Computed values

When HMnOF in Cmc21, No. 36 is calculated with HSE06, the maximum site-projected spin moment is 4.611 Bohr magnetons.
We ran r²SCAN on Na4Li4HfTiO8 in P-1, No. 2 and found that its V/N is 11.3 Å³/atom.
When lead ferrotantalate in P4/mmm, No. 123 (ε_biax = -1.2% in the (110) plane) is calculated with r²SCAN (remark: not the ground state), the lattice strain Δd/d_0 of the (110) planes is 0.972 %.
When Heusler TiCo2Sn in Fm-3m, No. 225 (ε_biax = -1.5% in the (110) plane) is calculated with LDA (remark: doubtful), the strain-induced change in total energy is 6.814 meV atom⁻¹ and the mean in-plane normal stress in the tension-positive convention is -4.867 GPa.
We ran HSE06 on the Ba-Cu-Au-Zn compound Ba8Cu3Au3Zn2 in P1, No. 1 (remark: doubtful: it includes the strain energy of another functional's geometry) and found that its E − E(Fmm2 order, 100% unlike pairs) is 3.639 meV atom⁻¹.
Experiment gives C18H12N4 (P-1) a volume of 11.19 Å³/atom (295 K, diffraction). When C18H12N4 in P-1 is calculated with r2SCAN+D3(BJ), the V/N is 10.5 Å³/atom.
We ran HSE06 on lead titanium tin oxide (Pb2TiSnO6) in Pmm2, No. 25 (fixed Ba2TiSnO6 cell) and found that its average nearest-neighbor distance ⟨d_NN⟩ is 2.047 Å and its ⟨d_NN⟩ (Pb site, 12-fold coordination) is 2.904 Å.
We ran TM on Mg6SnSSe6 in R3m and found that its hole effective mass (harmonic mean over directions) is 0.907 m_e.
We ran MACE-MPA-0 (machine-learned potential) on LiVPt2 in P4/mmm and found that its bulk modulus is 132 GPa.
We ran r²SCAN on NaLiTiTeO6 in R3, No. 146 (remark: doubtful) and found that its effective mass of electrons is 1.19 m_e.
When the Ir-Ru-Zn-Ga compound IrRuZnGa in F-43m, No. 216 is calculated with GGA-PBEsol, the average DOS within approximately ±0.2 eV of the Fermi level is 0.933 states/eV per atom, the Fermi velocity averaged over the Fermi surface is 4.344 10⁵ m/s, the G_VRH is 98.03 GPa, the VRH Young's modulus is 258.1 GPa, the C11 is 319.8 GPa and the C12 is 192.3 GPa.
We ran HSE06 on wurtzite gallium monophosphide in P63mc, No. 186 (sheared by +1.5% between the [1-100] and [0001] axes) and found that its average nearest-neighbor distance ⟨d_NN⟩ is 2.358 Å, its shortest Ga–neighbor distance in the first coordination shell is 2.357 Å and its maximum first-shell Ga–neighbour separation r_max is 2.372 Å.
When Ga3Al4P6As in R3m, No. 160 is calculated with HSE06, the calculated band gap E_g is 1.83 eV.
We ran r²SCAN on the Cr-Ni-In compound CrNi2In in Pm-3m, No. 221 (remark: doubtful: it includes the strain energy of another functional's geometry) and found that its ΔE_f is 0.02 eV atom⁻¹.
We ran rev-vdW-DF2 on Mo2SSe2Te in P3m1, No. 156 and found that its effective mass of electrons is 0.68 m_e.
When the Au-Mg compound Au3Mg in I4/mmm, No. 139 (+1% axial strain in the [001] direction) is calculated with MACE-MPA-0 (machine-learned potential), the strain-induced change in total energy is 0.311 meV atom⁻¹ and the uniaxial normal stress (compression negative) is 0.569 GPa.
We ran GGA-PBEsol on CdZnGeSe4 in I-4, No. 82 (ε_biax = -4.5% in the (001) plane) and found that its calculated smallest valence-to-conduction band gap at the same k-point is 0.789 eV.
We ran r2SCAN+D4 on C4H6N4O3S2 in P-1, No. 2 (ε_biax = -1.5% in the (100) plane) and found that its calculated smallest valence-to-conduction band gap at the same k-point is 3.674 eV.
Experimentally, SrMoO4 (I41/a) has a volume of 14.55 Å³/atom (diffraction). We ran HSE06 on SrMoO4 in I41/amd and found that its V/N is 16.9 Å³/atom.
When HfFe5B2 in Immm is calculated with r²SCAN, the average DOS within approximately ±0.2 eV of the Fermi level is 0.331 states/eV per atom, the spin polarization near the Fermi level is 2.29 % and the maximum site-projected spin moment is 2.419 Bohr magnetons.
When the Ta-Rh-Al compound TaRh2Al5 in I4/mmm, No. 139 is calculated with GGA-PBEsol (remark: without LO-TO splitting), the highest optical phonon frequency at Γ is 360 cm⁻¹.
We ran GW (G0W0@r2SCAN) on C10HgMn2O10 in P-1 (+4.5% biaxial strain in the (010) plane) and found that its calculated smallest valence-to-conduction band gap at the same k-point is 4.545 eV.
We ran MACE-MPA-0 (machine-learned potential) on the Ti-Fe-Sn compound TiFe2Sn in P4/mmm, No. 123 (remark: without LO-TO splitting) and found that its highest optical phonon frequency at Γ is 254 cm⁻¹.
When UCu2P2O10 in C2/m, No. 12 is calculated with PET-OMat-S (machine-learned potential), the bulk modulus is 91 GPa.
When BaGa2Se2Te2 in Cccm, No. 66 is calculated with GGA-PBEsol, the frequency of the lowest Γ-point optical mode (negative values denote imaginary frequencies) is 25.31 cm⁻¹.
We ran LAK on CaB2Se4 in Cccm and found that its V/N is 21.8 Å³/atom.
When Nb3MoN4 in P-6m2 is calculated with rev-vdW-DF2, the V/N is 10.5 Å³/atom.
We ran rev-vdW-DF2 on the Hf-Mo compound Hf4Mo in R-3m, No. 166 (remark: doubtful: it includes the strain energy of another functional's geometry) and found that its ΔE_f is 0.01 eV atom⁻¹.
We ran GGA-PBEsol on RhNiCuIn2 in P3m1 (at 3 GPa) and found that its average DOS within approximately ±0.2 eV of the Fermi level is 0.535 states/eV per atom.
When the Hf-Zn-Ga compound HfZnGa2 in P4/mmm, No. 123 is calculated with GGA-PBEsol (remark: without LO-TO splitting), the highest optical phonon frequency at Γ is 216 cm⁻¹.
We ran r2SCAN+D3(BJ) on MnNbS4 in P2/m (on the lattice of NbWS4) and found that its magnetic moment per atom is 0.47 μ_B/atom.
When 4Hb-tantalum disulphide is calculated with LDA, the average DOS within approximately ±0.4 eV of the Fermi level is 0.524 states/eV per atom.